DFT results

Formula	Space group	Case	Method	Mean atomic volume [Å³ per atom]	experiment
PdRb₂C₂	#164	-	PBEsol	25.8	volume 26.30 Å³/atom (diffraction)
Cu₃LaBa₂O₇	#47	-0.8% biaxial strain in the (001) plane	CHGNet 0.3.0 (machine-learned potential)	14.1	-
La₂Na₂SbCl₅	#139	at 4 GPa	SevenNet-l3i5+D3(BJ) (machine-learned potential)	29.4	-
cubic perovskite NbSrO₃	-	+1.2% biaxial strain in the (001) plane	PBEsol	13.4	unstrained NbSrO3 (Pnma): volume 13.07 Å³/atom (diffraction)
Al₂Ga₃InN₆	#156	+0.75% biaxial strain in the (0001) plane	PET-OMAD-S (machine-learned potential)	11.9	-
SrSnS3	P63/mmc	-	PBEsol	24.3	-
Cu	-	-	MS2	11.2	volume 11.81 Å³/atom (diffraction)
GaAs	-	-	PET-OMAD-S (machine-learned potential)	22.7	volume 22.59 Å³/atom (diffraction)
AlGaO₃	#8	+0.75% biaxial strain in the (100) plane	MACE-MPA-0 (machine-learned potential)	10.4	-
MoFeCa₂Sb₄	#115	at 6 GPa	PBE	22.4	-
Sb₃Se₂	#113	-	PBEsol	28.7	-
AgLiNa₆S₄	#12	+2% biaxial strain in the (010) plane	PBEsol	23.3	-
ordered InP₀.₆As₀.₄	#119	-	SCAN	26.6	-
MoZrK₂S₆	#123	at 6 GPa	PBE	22.0	-
Zr₄C₃Si	#194	-	PET-MAD-S 1.6 (machine-learned potential)	14.8	-
ordered Mg₀.₅Cd₀.₅S	#156	-	PET-OMat-S (machine-learned potential)	24.6	-
MgSiAs₂	#156	-	MACE-MPA-0 (machine-learned potential)	25.2	-
Cd₄TiCaSb₄	#10	-	PBEsol	25.9	-
InAlSe3	R32	-	PBE+D3	23.2	-
ordered W₀.₅Mo₀.₅	#65	+1.6% biaxial strain in the (100) plane	EAM (force field)	16.2	-
ordered Ca₀.₅Sr₀.₅TiO₃	#123	-	MACE-MPA-0+D3(BJ) (machine-learned potential)	11.8	-
cubic double perovskite ReCrSr₂O₆	-	-	MACE-MPA-0 (machine-learned potential)	12.4	-
ZnCd3O4	P-43m	+1% biaxial strain in the (001) plane	PBE	15.6	-
Co₂Dy₃Si₃	#63	-	PBE	18.1	-
GaAlNAs	#6	-	PBEsol	17.6	-
Bi₂Na	#227	-	PBEsol	33.5	-
InAl7N8	P4/mmm	+2% biaxial strain in the (001) plane	PBEsol	9.2	-
NbN	Fm-3m	at 8 GPa	r2SCAN	10.5	NbN (Fm-3m) at ambient pressure: volume 10.57 Å³/atom (diffraction)
InN	-	-	PBE	16.1	volume 15.39 Å³/atom (diffraction)
Mo4SSe7	Pm	+1.5% biaxial strain in the (001) plane	PET-MAD-S 1.6+D3(BJ) (machine-learned potential)	20.9	-
beta-Ge3N4	P63/m	-3.6% biaxial strain in the (0001) plane	WC	12.0	-
RhFe₃N	#221	+1.6% biaxial strain in the (111) plane	MACE-MPA-0 (machine-learned potential)	11.7	-